First-principles data

crystal & space group & case & method & remark & result & measured \\
\hline
NaCl-type GaTe & - & +2.25% [001]/[110] shear strain & PET-MAD-S 1.6 (machine-learned potential) & without LO-TO splitting & highest Γ-point phonon frequency 71 cm^-1 & unstrained GaTe (monoclinic layered, C2/m): highest zone-centre phonon = 283 cm⁻¹ (single crystal, 300 K, micro-Raman) \\
Mg$_{2}$AgGaSe$_{4}$ & I-42m & +2.25% [100]/[001] shear strain & DFT-PBEsol & - & strain energy 0.870 meV per atom; shear stress τ 0.492 GPa & - \\
IrPt$_{7}$ & Fm-3m & - & DFT-PBEsol & - & volume per atom 14.9 Å³ per atom & - \\
HfTiSi$_{2}$O$_{8}$ & C222 & uniaxial [010] strain of -2.25% & DFT-PBEsol & doubtful: two programs disagree under PBEsol & average lattice thermal conductivity at room temperature 5.996 W/(m K); average lattice thermal conductivity of the isotopically pure crystal at room temperature 6.007 W/(m K) & - \\
AgAl$_{5}$ & P-1 & - & EAM (force field) & without LO-TO splitting & highest Γ-point phonon frequency 293 cm^-1 & - \\
Ba2CuAuO4 & P4/mmm & -3% biaxial strain in the (100) plane, other dimensions held & DFT (LDA) & - & magnetization M 0.00 μB/atom & - \\
Sc$_{4}$BiAs$_{2}$Te & Cmmm & - & DFT-r2SCAN & - & ΔH$_{f}$ -1.28 eV/atom & - \\
TiAl$_{2}$ & Cmmm & - & PET-MAD-S 1.6 (machine-learned potential) & - & lowest zone-center optical phonon frequency (negative if imaginary) 214.7 cm^-1 & - \\